Computed values

GGA-PBEsol run on Ti₂VMn₂Zn₃ in Amm2, biaxially strained by +2% in the (001) plane (remark: doubtful) finished: theoretical band gap E_g = 0.00 eV
r²SCAN run on CuAu-ordered InGaP₂ finished: theoretical band gap E_g = 1.36 eV; vs measured: InGaP2 (phase not stated): band gap 1.83 eV (p-type layer in tandem cell)
GGA-PBEsol run on NbMo2CN2 in P-6m2, +1% biaxial strain in the (11-20) plane, other dimensions held finished: theoretical band gap E_g = 0.00 eV
PW91 run on K₁₀N₃I in P-6m2 finished: theoretical band gap E_g = 0.00 eV
GW (G₀W₀@PBE) run on GaAlN2 in P3m1 finished: theoretical band gap E_g = 4.07 eV
HSE run on Cu₃AsSe₂S₂ in Cmm2 finished: theoretical band gap E_g = 0.00 eV
GGA-PBEsol run on KScSn2O6 in Amm2, at 8 GPa finished: theoretical band gap E_g = 1.97 eV
PBE+D3(BJ) run on SnPtTe₄ in P-3m1 finished: theoretical band gap E_g = 0.00 eV
GGA-PBEsol run on InGa3Al2N6 in Pm, -1% uniaxial strain along [010] finished: theoretical band gap E_g = 1.41 eV
LDA run on CoV₂RuO₆ in R3, biaxially strained by +1% in the (0001) plane finished: theoretical band gap E_g = 0.00 eV
GW (G₀W₀@PBE) run on LiSbO2 in P4mm, -0.8% uniaxial strain along [110] finished: theoretical band gap E_g = 2.50 eV
GW (G₀W₀@PBE) run on SnGeSi₂O₈ in Pm finished: theoretical band gap E_g = 4.05 eV
revTPSS run on AuLiZn₂ in Fm-3m, using the AuScZn₂ cell parameters finished: theoretical band gap E_g = 0.00 eV
GGA-PBEsol run on WPtO4 in Cmmm finished: theoretical band gap E_g = 0.00 eV
GGA-PBE run on TmN in Fm-3m, strained +1.2% in shear between [001] and [110] finished: theoretical band gap E_g = 0.00 eV
GGA-PBE run on Sr₂TiSnO₆ in I4/m finished: theoretical band gap E_g = 3.00 eV
HSE06@PBE run on Li₈SiO₆ in P6₃cm, strained +1.5% in shear between [11-20] and [1-100] finished: theoretical band gap E_g = 6.34 eV
r2SCAN+D3(BJ) run on AgLi₂F₃ in Immm, under 4.5 GPa pressure finished: theoretical band gap E_g = 2.13 eV
r²SCAN run on Zn₂ZrGeO₆ in R3 finished: theoretical band gap E_g = 3.87 eV
HSE06@PBE run on Zn₂SeTe in P3m1, +2% [0001] uniaxial strain finished: theoretical band gap E_g = 1.14 eV; vs measured: unstrained ZnSe0.5Te0.5 (alloy, F-43m): band gap 2.12 eV
LDA run on RhPt₂ in P-3m1 finished: theoretical band gap E_g = 0.00 eV
LDA run on 2H-WS2 in P63/mmc finished: theoretical band gap E_g = 0.82 eV; vs measured: band gap 1.4 eV (layered van der Waals crystal, 300 K, ionic liquid-gated ambipolar transistor transfer curves)
GGA-PBE run on HfZrTi₂Si₈ in Cm, biaxially strained by +1.6% in the (001) plane finished: theoretical band gap E_g = 0.00 eV
GGA-PBEsol run on TiTaAl₄ in Amm2 finished: theoretical band gap E_g = 0.00 eV
HSE06@PBE run on B4 ZnO finished: theoretical band gap E_g = 2.51 eV; vs measured: band gap 3.3 eV (adamantine, 300 K)
B3PW91 run on MoSeTe in P6₃mc, biaxially strained by +0.5% in the (0001) plane finished: theoretical band gap E_g = 1.41 eV
GGA-PBE run on WMo5N6 in P-3m1, +2.25% shear strain between [0001] and [11-20] finished: theoretical band gap E_g = 0.00 eV
GGA-PBEsol run on TiTa in Cmmm, (010) biaxial strain, ε_∥ = +1%, ε_⊥ = 0 finished: theoretical band gap E_g = 0.00 eV
HSE06@PBE run on Pb₂SbNbO₆ in Pmm2 finished: theoretical band gap E_g = 1.36 eV
r²SCAN run on CsLiClBr in R3m finished: theoretical band gap E_g = 4.80 eV
HSE06@PBE run on CdSn2ZnO4 in Imm2, at 3 GPa finished: theoretical band gap E_g = 1.04 eV
HSE run on Cd₄SSeTe₂ in Pm, under 1.5 GPa pressure finished: theoretical band gap E_g = 1.02 eV